First-principles data

hexagonal Pb2CuS3 (space group P-6); DFT (PBE); density ρ 5.368 g/cm3; mean nearest-neighbour (NN) spacing 2.424 angstrom; unit-cell edge length a 7.002 angstrom; c-axis lattice parameter 4.183 angstrom; average Pb-site bond length (first coordination sphere) 2.892 angstrom
trigonal WSnTe4 (space group P3m1), at 4.5 GPa; rev-vdW-DF2 (remark: doubtful: the result may have an error that comes from the set-up or the analysis); density of states within about 0.2 eV of the Fermi energy 0.580 states/eV per atom
4H-silicon carbide, +2.25% biaxial strain in the (0001) plane, other dimensions held; PET-OMat-S (machine-learned potential); strain-induced change in total energy 18.35 meV atom⁻¹; average in-plane normal stress (+ tensile, − compressive) 11.79 GPa
orthorhombic ordered Sc0.5In0.5N (space group Pmn21); r2SCAN meta-GGA (remark: doubtful); direction-averaged hole mass mh (harmonic mean) 1.085 m₀
Ag2GaAlO4 (space group C2/m), on the lattice of Na2GaAlO4; RPBE; me* 0.23 m₀
orthorhombic SnGeSi2O8 (space group Imm2), +0.5% uniaxial strain along [010]; DFT (PBEsol); volume 9.4 Å³/atom
c-zirconium dioxide, at 4 GPa; DFT-LDA; volume 10.4 Å³/atom; vs experimental value: ZrO2 (Fm-3m) at ambient pressure: volume = 11.34 Å³/atom (diffraction)
orthorhombic AuHgGe8 (space group C222); DFT (PBE); density ρ 7.935 g/cm3; mean nearest-neighbour (NN) spacing 2.657 angstrom; unit-cell edge length a 6.094 angstrom; b lattice parameter 11.14 angstrom; c-axis lattice parameter 6.033 angstrom; mean bond length between the Ge site and its 4 nearest neighbours 2.727 angstrom
rhombohedral ordered GeS0.5Se0.5 (space group R-3m); DFT (PBEsol); ΔEf -0.26 eV atom⁻¹
hexagonal MoTaTe4 (space group P-6m2), -1% biaxial strain in the (0001) plane; rev-vdW-DF2; out-of-plane strain normal to (0001) 0.684 %
orthorhombic SiWO5 (space group Amm2); MACE-MPA-0 (machine-learned potential) (remark: without LO-TO splitting); highest optical phonon frequency at Γ 853 cm^-1
rhombohedral BFO (space group R3m), at 8 GPa; DFT (PBEsol); relative volume variation -7.568 %